## D0a NbNi3, ε_biax = -0.8% in the (010) plane
r2SCAN+SOC results
DOS within ~0.2 eV of EF: 0.630 states/eV per atom
total energy per atom referenced to zero strain: 2.162 meV atom⁻¹
mean biaxial stress (tension positive): -3.436 GPa

## MnCo3B2 [Fmm2, #42]
PBEsol results
atomic volume: 8.6 Å^3/atom

## VPbO2 [R-3m]
HSE06 results
maximum local spin moment: 1.700 μ_B

## D019 Fe3Sn [P63/mmc, #194], under uniaxial strain of -1% in the [1-100] direction
BLYP results
magnetic moment: 1.77 μB/atom
experiment: unstrained Fe3Sn (P63/mmc): saturation moment per atom = 1.7 μB (single crystal, 2 K, SQUID magnetometry)